First-principles data

Within HSE06@PBE, monoclinic ordered Ge$_{0.5}$Si$_{0.5}$O$_2$(001) in P2$_1$, No. 4 (7.1 Å slab) is found to have a calculated VBM–CBM gap of 4.59 eV.

The (110) surface of HfGeTe4 in Cmc21 (11.5 Å film) was studied in HSE06@PBE, where its calculated VBM–CBM gap equals 0.96 eV. When bulk HfGeTe4 (Cmc21) is measured, the band gap is 0.6 eV (UV-vis-NIR absorption).

orthorhombic Ta$_2$O$_5$ in Cmmm, No. 65 was studied in PW91, where its calculated VBM–CBM gap equals 2.24 eV. As measured, Ta2O5 (phase not stated) has a band gap of 3.9 eV.

tetragonal NaBiSe$_2$ in I4$_1$/amd, No. 141 was studied in HSE06@PBE (remark: doubtful: the k-points may have missed a band edge, or a crossing of bands), where its calculated VBM–CBM gap equals 0.90 eV.